First-principles data

compound  space group  system  measured  method  remark  result
ScHf2Ga9  P4/mmm  neutral antisite Ga on the Sc sublattice (Ga_Sc), 48-atom cell, from the pure elements  -  PBEsol  -  ΔEf 3.12 eV
Mo3S3SeTe2  Cm  -  -  PET-MAD-S 1.6+D3(BJ) (machine-learned potential)  -  Hill-averaged shear modulus GH 29.71 GPa; isotropic Young's modulus in the Voigt–Reuss–Hill (VRH) scheme 72.46 GPa; Poisson's ratio from the Hill-averaged bulk and shear moduli 0.219
EuFe2P2  I4/mmm  -  net moment 1.34 μB/atom (roughly, at 2 K, by magnetisation, on a polycrystal)  PBEsol+U+SOC  -  magnetic moment 1.39 μ_B/atom
GeSiN2O  Pc  substitutional C impurity at the N site (C_N) (site 1 of 4), 1 in 16  -  r2SCAN  -  substitution energy E_sub 3.18 eV
MnGa2S3Te  P1  neutral missing Ga atom (v_Ga) (site 1 of 2), 35-atom cell  -  PBEsol+DMFT  -  largest lasting magnetic moment of any d shell in the paramagnetic regime 4.782 μ_B; largest instantaneous d-shell moment m_inst 4.805 μ_B
Ca3STe2 (10-10) surface  P63/mmc  11.0 Å film  -  optPBE-vdW  doubtful: it includes the strain energy of another functional's geometry  surface energy γ 1.05 J m-2
LaCu2Sb2Se2O4  Fmmm  substitutional Ni impurity at the Cu site (Ni_Cu), 1 in 6  -  r²SCAN+rVV10  -  length of lattice vector a 5.434 Å; length of lattice vector b 5.433 Å; unit-cell edge length c 24.74 Å; mean distance between the dopant and its 8 nearest neighbours 2.554 Å; relative change in volume per atom -0.011 %
Ca2AgIn  Fm-3m  substitutional Pt impurity at the Ag site (Pt_Ag), 1 in 8  -  HSE06  -  electronic DOS in a window of about ±0.4 eV centered on the Fermi energy 0.523 states/eV per atom
Zn3V2O8  Cmce  substitutional Nb impurity at the Zn site (Nb_Zn) (site 2 of 2), 1 in 6  undoped Zn3V2O8 (Cmce): band gap 2.96 eV (powder, UV-vis absorption edge with integrating sphere)  HSE06  -  calculated largest Eg near the Fermi energy 1.596 eV; calculated E_LUMO − E_HOMO 0.430 eV; M_tot per cell 3 μ_B; maximum site-projected spin moment 0.772 μ_B
Y2Nb3C4  C2/m  -  -  PBEsol  -  formation enthalpy -0.59 eV per atom
Ni5Ge (100) surface  C2/m  3.7 Å film  -  HSE06  doubtful: it includes the strain energy of another functional's geometry  surface energy γ 1.67 J m-2
Cd5S2Se3  C2  (100) surface, 9.5 Å film  -  PBEsol  -  calculated band gap 0.94 eV